Calculated properties

RbMnP in P4/nmm was studied in DFT-HSE06 (remark: doubtful: the result may owe much to the strain of another method's geometry), where its DOS near E_F (about ±0.2 eV) equals 0.257 states/eV per atom and its maximum site-projected spin moment equals 3.882 μB. In the lab, RbMnP (P4/nmm) shows an ordered moment of 3.87 μB (powder, for Mn, 12.5 K, neutron diffraction). Within r2SCAN+rVV10, HfNbS4 in P-3m1 (uniaxial strain ε = +2.4% along [1-100]) is found to have a DOS near E_F (about ±0.4 eV) of 0.352 states/eV per atom, an E(ε) − E(0) of 5.306 meV atom⁻¹ and a σ_uniaxial (tensile > 0) of 3.410 GPa. Within DFT-PBEsol, MnCu4Al5 in P4/mmm (in the unit cell of MnCu4Zn5) is found to have a DOS near E_F (about ±0.2 eV) of 0.413 states/eV per atom, a maximum site-projected spin moment of 2.144 μB and an atomic orbital magnetic moment (most magnetic element) of 0.020 μB. Within DFT-r2SCAN, BaAl2GeO6 in R-3 is found to have a calculated electronic band gap of 4.5 eV. CaHfN2 in Pmmn was studied in PET-OMat-S (machine-learned potential), where its G_H equals 30.44 GPa, its VRH Young's modulus equals 83.93 GPa, its Poisson's ratio (Voigt–Reuss–Hill average) equals 0.379, its speed of sound (longitudinal, polycrystalline) equals 4.922 km/s, its polycrystalline shear wave velocity equals 2.175 km/s and its Debye temperature from elastic wave velocities equals 290.6 K. Within DFT-r2SCAN, Pb3HgTe4 in P4/mmm (under 8 GPa) is found to have an a-axis lattice constant of 4.343 angstrom, a unit-cell edge length c of 12.32 angstrom, a ρ of 9.518 g cm⁻³, a mean NN distance of 3.045 angstrom, a minimum first-shell distance around Hg of 3.024 angstrom and a longest Hg–neighbour distance in the first coordination sphere of 3.071 angstrom. Within PET-MAD-S 1.6 (machine-learned potential), Al6N3As2P in Cm is found to have a Debye temperature from elastic wave velocities of 587.1 K. Sc3C2 in R-3m was studied in DFT-PBEsol, where its ΔH_f equals -0.5 eV/atom. Within DFT-HSE06, Au2CoGeS4 in Pmn21 ((001)-layered antiferromagnetic order) is found to have a magnetic moment of 0.0 Bohr magnetons per atom. La4GeZrO10 in Amm2 was studied in MACE-MPA-0 (machine-learned potential), where its volume equals 17 Å³ per atom. Within PET-MAD-S 1.6 (machine-learned potential), Sn5Ge3Si2 in Imm2 is found to have a Debye temperature from elastic wave velocities of 252.3 K. LiInGeS4 in I-4 was studied in DFT-PBEsol, where its K_0 equals 27 GPa. Within PET-OMat-S (machine-learned potential), SrAuAs in P-6m2 ((0001) biaxial strain, ε_∥ = +2.4%, ε_⊥ = 0) is found to have an E(ε) − E(0) of 15.86 meV atom⁻¹ and a mean in-plane stress σ_∥ (positive = tensile) of 3.836 GPa. Ga3Se2 in R-3m was studied in DFT-r2SCAN, where its DOS near E_F (about ±0.2 eV) equals 0.256 states/eV per atom. Ga3AlBSb5 in R3m was studied in DFT-r2SCAN, where its K_0 equals 59 GPa. Within mBEEF, YCo in Cmcm (-2% uniaxial strain along [100]) is found to have a DOS near E_F (about ±0.2 eV) of 0.887 states/eV per atom, a mean magnitude of the group velocity on the Fermi surface of 1.952 10⁵ m/s, an E(ε) − E(0) of 1.299 meV atom⁻¹ and a σ_uniaxial (tensile > 0) of -1.106 GPa. Within HSE06+D3, C5FeO5 in C2/c (under 3 GPa) is found to have an a-axis lattice constant of 11.09 angstrom, a length of lattice vector b of 6.383 angstrom, a unit-cell edge length c of 8.720 angstrom, a ρ of 2.224 g cm⁻³, a mean NN distance of 1.200 angstrom and a minimum first-shell distance around C of 1.140 angstrom. Measurements on C5FeO5 (C2/c) find a = 11.71, b = 6.8, c = 9.28 Å (X-ray diffraction, on the paper's own axes). Within DFT-r2SCAN, Sc3Ni2Ag in P4/mmm is found to have a ρ of 5.848 g cm⁻³, a mean NN distance of 2.768 angstrom, an a-axis lattice constant of 3.193 angstrom, a unit-cell edge length c of 10.03 angstrom and a mean Ni-site bond distance (CN = 8) of 2.735 angstrom. UPt2Sn in P63/mmc ((0001) biaxial strain, ε_∥ = +2.4%, ε_⊥ = 0) was studied in DFT-HSE06, where its DOS near E_F (about ±0.2 eV) equals 0.625 states/eV per atom, its spin polarization P close to the Fermi level equals 8.57 % and its maximum site-projected spin moment equals 1.998 μB. Within DFT-PBEsol, AuInSn in C2/m is found to have a volume of 24 Å³ per atom. Within HSEsol, Pb5Te2I6 in C2/m is found to have a calculated electronic band gap of 1.4 eV. NiPtCuAl5 in P4mm was studied in DFT-PBEsol, where its DOS near E_F (about ±0.2 eV) equals 0.349 states/eV per atom. C11H15CuCl2N2O2 in P1 was studied in r2SCAN+D3(BJ) (remark: doubtful: two programs disagree under rVV10), where its minimum first-shell distance around H equals 0.973 angstrom. Within DFT-r2SCAN, Ta8Ru in I4/mmm (-3% biaxial strain in the (100) plane) is found to have a DOS near E_F (about ±0.2 eV) of 0.913 states/eV per atom, an E(ε) − E(0) of 31.71 meV atom⁻¹ and a mean in-plane stress σ_∥ (positive = tensile) of -9.815 GPa. TiIr in P4/mmm (-1.6% uniaxial strain along [001]) was studied in PET-OMat-S (machine-learned potential), where its E(ε) − E(0) equals 2.532 meV atom⁻¹ and its σ_uniaxial (tensile > 0) equals -3.319 GPa. Within TPSS, CsTlTaCl6 in P3m1 is found to have a calculated electronic band gap of 0.0 eV. CuSiBiS in R3m was studied in DFT-HSE06, where its calculated electronic band gap equals 0.9 eV. Within DFT-PBEsol, PbTiAs2O8 in C2/m (in the unit cell of BaTiAs2O8) is found to have a median optical transition energy E_med of 6.193 eV. Mn2CoNi4 in Imm2 was studied in DFT-PBEsol (remark: doubtful), where its volume equals 11 Å³ per atom. Within DFT-r2SCAN, Ba2SrCaS4 in P2/m is found to have a volume of 29 Å³ per atom. CuNbO3 in R-3 was studied in evGW0@r2SCAN, where its calculated direct band gap equals 1.891 eV and its median optical transition energy E_med equals 3.415 eV. Experiment gives CuNbO3 (C2/m) a smallest direct gap of 2.09 eV (powder, diffuse reflectance). Ni2PdCuSn4 in P-3m1 was studied in MACE-MPA-0 (machine-learned potential), where its volume equals 19 Å³ per atom.